Crystal	Space group	System	Functional	Remark	Result	expt.
LaTeO	Cmce, No. 64	-	r2SCAN	-	density of states within about 0.4 eV of the Fermi level 0.170 states/eV per atom	-
C3Br5AuClN	P2_1/m, No. 11	-	rVV10	without LO-TO splitting	highest zone-center phonon frequency 2141 cm⁻¹	-
C4H12Sb10S8	P-1, No. 2	external pressure of 2 GPa	r²SCAN+D3(BJ)	-	lattice constant a 6.946 Å; lattice constant b 9.376 Å; lattice constant c 10.11 Å; density 4.120 g/cm³; mean distance to the nearest neighbour 1.812 Å	-
Sn2Rh	Cmce, No. 64	biaxial ε∥ = +1%, (010) plane	SCAN	-	density of states within about 0.4 eV of the Fermi level 0.346 states/eV per atom	-
NaCl-type magnesium telluride	-	ε_[001] = +0.5%, uniaxial	M11	-	computed smallest direct gap 7.765 eV; median energy of the optical transitions 10.36 eV	unstrained MgTe (F-43m): band gap = 3.5 eV (quoted in the Experimental column of Table 1)
Sc8ZrC6	R-3	at 1.5 GPa	PBEsol	-	computed band gap 0.00 eV	-
Mn23B6	Fm-3m, No. 225	external pressure of 1.5 GPa	PBEsol	doubtful	lattice constant a 10.33 Å; density 8.014 g/cm³; mean distance to the nearest neighbour 2.101 Å; mean distance from the B site to its 8 nearest neighbours 2.070 Å	-
In2PdLu6	P-62m, No. 189	-	PBEsol	-	computed band gap 0.00 eV	-
Al6Cu5	Immm, No. 71	-	BEEF-vdW	-	formation energy -0.13 eV per atom	-
ReMnB8	P2/m, No. 10	-	HSEsol	-	density of states within about 0.2 eV of the Fermi level 0.149 states/eV per atom; spin polarisation near the Fermi level 8.62 %; largest spin moment on one atom 0.989 μB	-
C11H7N	P2_1, No. 4	biaxial ε∥ = +1.5%, (001) plane	r²SCAN+D3(BJ)	-	longest distance from H to its first shell of neighbours 1.085 Å	-
AlCr6P	Pm-3, No. 200	-	HSE06	-	bulk modulus 272 GPa	-
BiAl3Te2	I4/mmm, No. 139	-	r2SCAN	-	density 5.978 g/cm³; mean distance to the nearest neighbour 2.886 Å; lattice constant a 4.160 Å; lattice constant c 17.50 Å; mean distance from the Al site to its 6 nearest neighbours 2.933 Å	-
C15 Ir2U	-	-	PBEsol	-	bulk modulus 258 GPa	-
Zr3AlC	Pm-3m	+1% biaxial strain in the (001) plane	N12	-	density of states within about 0.2 eV of the Fermi level 0.437 states/eV per atom; energy relative to the unstrained cell 3.407 meV/atom; mean in-plane stress, positive in tension 3.263 GPa	-
AuV	P4/mmm, No. 123	ε_[001] = -3%, uniaxial	PBEsol	-	volume 14.8 Å³ per atom	-